Computed values

CeRhAs (cerium rhodium arsenide) (space group #62) by vdW-DF2 (remark: in its own antiferromagnetic order) => net moment 0.00 μB/atom
1T-vanadium diselenide by r²SCANh (remark: in its own antiferromagnetic order) => net moment 0.00 μB/atom
rhombohedral nickel subsulfide by vdW-DF2 => net moment 0.00 μB/atom
Gd-Pd compound GdPd3 (space group #221) by revPBE+D3 (remark: in its own antiferromagnetic order) => net moment 0.00 μB/atom; vs experiment: saturation moment per atom 1.75 μB (cubic AuCu3 type, 1.8 K, isothermal magnetisation)
CuAl2-type iron digermanide by r²SCAN+D3 (remark: in its own antiferromagnetic order) => net moment 0.00 μB/atom
L12 trinickel aluminide by DFT-PBE => net moment 0.19 μB/atom; vs experiment: saturation moment per atom 0.0563 μB (magnetization measurement)
Sm-Rh compound SmRh2 (space group #227) by DFT-PBEsol (remark: 4f moments left out) => net moment 0.00 μB/atom; vs experiment: saturation moment per atom 0.177 μB (cubic Laves)
W10O29 (tungsten oxide) (space group #10) by PBE+D3 (remark: D3 may have made this false) => net moment 0.00 μB/atom
NiPS3 (space group C2/m) by r²SCAN0 (remark: in its own antiferromagnetic order) => net moment 0.00 μB/atom
Gd-In compound GdIn3 (space group #221) by PBE+D3 (remark: in its own antiferromagnetic order) => net moment 0.00 μB/atom
monoclinic MoO2 (space group P21/c) by r²SCAN+rVV10 => net moment 0.00 μB/atom
FeB-type lanthanum monosilicide (space group #62) by r²SCAN+D3 => net moment 0.22 μB/atom
perovskite potassium copper fluoride (space group #140) by DFT (r2SCAN) (remark: in its own antiferromagnetic order) => net moment 0.00 μB/atom
Mn-Sn compound Mn3Sn (space group #194) by DFT-PBE (remark: in its own antiferromagnetic order) => net moment 0.00 μB/atom
rubidium iron molybdate (space group #164) by hybrid DFT (HSE06) (remark: in its own antiferromagnetic order) => net moment 0.00 μB/atom
C1b MnPtSn by r²SCAN0 => net moment 1.47 μB/atom; vs experiment: saturation moment per atom 1.17 μB (ground state)
Mo5Ge3 (space group P63/mcm) by rev-vdW-DF2 => net moment 0.00 μB/atom
NbMn2 (space group P63/mmc) by B3LYP => net moment 0.01 μB/atom
La5Si3 (lanthanum silicide) (space group #140) by r²SCAN+D4 => net moment 0.11 μB/atom
molybdenum pentafluoride (space group #12) by vdW-DF2 => net moment 0.00 μB/atom
L21 Co2TiSi by optB88-vdW => net moment 0.50 μB/atom; vs experiment: saturation moment per atom 0.4725 μB (polycrystal, 2 K, SQUID-VSM saturation magnetization)
1T-chromium ditelluride by optB86b-vdW => net moment 0.82 μB/atom; vs experiment: saturation moment per atom 0.7 μB (magnetisation)
tungsten tetrachloride (space group #12) by PBE+D3 => net moment 0.00 μB/atom
C14 HfMn2 (space group #194) by revPBE+D3 => net moment 0.36 μB/atom